Calculated properties

According to PBE+D3(BJ), a 2D sheet of silicon monoarsenide (SiAs) (remark: doubtful: it includes the strain energy of another functional's geometry) has a heat of formation of 0.03 eV atom⁻¹.
At the GGA-PBEsol level, the (10-10) surface of Ga3Sc2AlN6 (P31m) (4.9 Å film) shows a surface energy γ of 1.68 J/m2.
According to PW91, a 2D sheet of Mo3Te2Se4 has an E_vac − E_VBM of 5.12 eV.
At the GGA-PBE level, Ba2SO5 (C2/m) shows a heat of formation of -2.29 eV atom⁻¹.
According to GGA-PBEsol, orthorhombic magnesium thioaluminate (MgAl2S4) (Pnma) has a unit-cell parameter a of 12.48 angstrom, a b-axis lattice constant of 7.194 angstrom and a unit-cell edge length c of 5.909 angstrom. Measurements on it find a = 12.511, b = 7.22, c = 5.921 Å (diffraction, on the paper's own axes).
At the GGA-PBEsol level, the trigonal Mg3HgSTe3 (11-20) surface (P3m1) (11.1 Å film) shows a surface energy γ of 0.25 J/m2.
At the SevenNet-0 (machine-learned potential) level, the (10-10) surface of Ti3Nb3Bi2 (R32) (10.8 Å film) shows a surface energy γ of 1.29 J/m2.
At the PBE+D3(BJ) level, a 2D sheet of tetragonal Bi2Pd (4 layers) shows a WF of 3.76 eV.
According to MACE-MPA-0 (machine-learned potential), orthorhombic Ca2HfZrS6 (Pmc2_1) has a compression modulus of 53 GPa.
According to r²SCAN, monoclinic CdYO2Br (P2_1/m) (remark: doubtful: it includes the strain energy of another functional's geometry) has a heat of formation of -2.43 eV atom⁻¹.
At the GGA-PBE level, Al2InGaO6 (R3) (remark: doubtful) shows a harmonic mean of the directional hole effective masses of 1.732 m_e.
According to GGA-PBEsol, the rhombohedral InGaAsSb (11-20) surface (R3m) (4.3 Å film) has a surface energy γ of 0.35 J/m2.
According to GGA-PBEsol, TiSe (Pnma) has a heat of formation of -1.21 eV atom⁻¹. Experiment gives TiSe (phase not stated) a formation enthalpy of -222 kJ/mol, or -1.15 eV/atom (298.15 K, provisional value, uncertainty 42 kJ/mol, phase homogeneity range uncertain, calorimetry).
According to r²SCAN, the orthorhombic HfTiN (010) surface (Cmmm) (14.9 Å film) has a surface energy γ of 2.80 J/m2.
At the r²SCAN level, a neutral F vacancy in BaSr3F8 (Pm-3m) (24-atom cell) shows a mean radial shift ⟨Δr⟩ of the defect's first neighbours (negative if inward) of 0.007 angstrom and a largest atomic shift in the host crystal of 0.034 angstrom.
At the MACE-MPA-0 (machine-learned potential) level, the hexagonal IrCu (11-20) surface (P-6m2) (4.0 Å film) shows a surface energy γ of 2.13 J/m2.
At the LAK level, neutral H_i in orthorhombic ordered Ga0.125Al0.875N (Pmm2) (32-atom cell, from the pure elements) (remark: doubtful: it includes the strain energy of another functional's geometry) shows an E_f of 3.96 eV.
According to GGA-PBEsol, Nb_Zr in rhombohedral Zr2Rh4AlPb (R-3m) (1 in 8) has a substitution energy E_sub of 1.15 eV.
According to HSE, rhombohedral ordered Ga0.5Al1.5O3 (R3) has a calculated width of the largest electronic gap close to EF of 6.719 eV and a calculated HOMO-LUMO gap of 6.719 eV. When Ga0.5Al1.5O3 (alloy, R-3c) is measured, the band gap is 7.88 eV (film, XPS energy-loss onset).
According to GGA-PBE, a 2D sheet of AlGa2Se2S has an enthalpy of mixing from the two-dimensional end members Ga3Se2S and Al3Se2S of the same structure type of 2.354 meV/atom.
At the r2SCAN+rVV10 level, trigonal Pt3TeSe5 (P3m1) shows a DOS near EF (about ±0.4 eV) of 0.257 states/eV per atom.
According to GGA-PBE, a neutral C vacancy (next to 2 Nb and 4 Ta) in Ta3NbC3Si (Immm) (32-atom cell, from the pure elements) has an E_f of 0.51 eV.
At the rev-vdW-DF2 level, a 2D sheet of rhombohedral boric oxide (B2O3) (R-3c) (2 layers) shows an E_vac − E_VBM of 7.32 eV.
At the LDA level, cubic spinel germanium(IV) nitride shows a unit-cell parameter a of 8.175 angstrom. In the lab, Ge3N4 (Fd-3m) shows a = 8.213 Å (powder, X-ray diffraction).